DFT results

Crystal  Symmetry  Case  Theory  Remark  Result  measured
BiGaTe2  R-3m  -  r2SCAN+rVV10  without spin-orbit coupling  computed band gap E_g 0.19 eV  -
WIr₄ (0001) surface  R3̄m, #166  -  r2SCAN  -  specific surface energy 2.00 J m-2  -
Cu₁₆Zn₈Ge₇SiS₃₂ (101) surface  P4̄2m, #111  -  r2SCAN  -  specific surface energy 0.57 J m-2  -
SeOF₂ (selenium oxydifluoride)  Pca2₁, #29  -  r2SCAN+rVV10  -  E_form -1.47 eV/atom  -
alpha-metallic uranium  -  -  r2SCAN  -  computed band gap E_g 0.00 eV  band gap 0 eV (a metal, no gap)
LaY11In12S36  Pm  -  HSE06+D3  -  net magnetic moment μ 0.00 μB per atom  -
GdOF  R-3m  -  r2SCAN+U ΔSCF, scaled to measurement  -  estimated energy of the first Ce³⁺ 4f–5d absorption band 3.40 eV  -
BaBiO2(NO3)  Cm  -  r2SCAN  -  net magnetic moment μ 0.00 μB per atom  -
ZnGa₂GeN₄  Pmn2₁, #31  neutral missing nitrogen atom, nitrogen chemical potential at its upper limit  r2SCAN  -  energy of formation 3.73 eV  -
Sr24Hf5SiO36  P-3  (10-11) surface  r2SCAN  -  specific surface energy 1.00 J m-2  -
Mg2ZrO4  C2/m  interstitial Al  r2SCAN, against HSE06's band edges  -  depth of the donor charge transition level from the CBM 0.55 eV; acceptor energy level E_A measured from the top of the valence band 5.01 eV; ionization energy of the deepest defect level, measured from the nearer band edge 1.52 eV  -
zircon-type thorium orthosilicate  -  neutral missing silicon atom, silicon chemical potential at its upper limit  r2SCAN  -  energy of formation 13.24 eV  -
Zr2GeN  P63/mmc  dilute Cu solute  r2SCAN  -  enthalpy of dissolution per Cu atom 0.82 eV; heat of solution of copper at its solubility limit 0.98 eV; change in supercell volume due to one Cu atom -1.6 Å³; ΔH_sol(saturation) − ΔH_sol(elemental reference) 0.16 eV  -
Ca₂₃Hf₄MoO₃₂  Cmmm, #65  -  r2SCAN  the magnetic order is undecided  net magnetic moment μ 0.03 μB per atom  -
Fe4Zn5  I4/mmm  (310) surface  r2SCAN  -  specific surface energy 1.71 J m-2  -
Ti5Sn2  C2/m  -  r2SCAN  -  net magnetic moment μ 0.00 μB per atom  -
beta-strontium aluminate  P6₃, #173  selenium interstitial defect  r2SCAN  -  interstitial selenium binding energy -2.46 eV; relaxation volume of one Se interstitial 9.6 Å³; net spin moment change of the simulation cell after inserting one selenium atom 0.00 μB  -
RbAlTi₃O₈  Cm, #8  -  r2SCAN  -  V/N 11.4 Å³ per atom  -
TaNb6Au  Pm-3  (201) surface  r2SCAN  -  E_vac − E_F 4.19 eV  -
Ta₃C₂  R3̄m, #166  -  r2SCAN  -  bulk elastic modulus 292 GPa  -
PbMgI₄  P2/m, #10  -  r2SCAN+rVV10  -  shear modulus 9 GPa; Young's modulus 22 GPa  -
LaGeS₃  P2₁/c, #14  -  DD-r2SCANH with spin-orbit coupling  -  energy by which the lowest direct gap exceeds the band gap with the DD-r2SCANH functional 0.24 eV  -
B20 cobalt monosilicide  P2₁3, #198  dilute Ga impurity  LDA  -  enthalpy of dissolution per Ga atom -0.41 eV; heat of solution of gallium at its solubility limit 0.12 eV; change in supercell volume due to one Ga atom 2.6 Å³  -
LaRh₂Al₃ (101̄0) surface  P6/mmm, #191  -  RPBE  -  DFT-RPBE CO adsorption energy -1.12 eV  -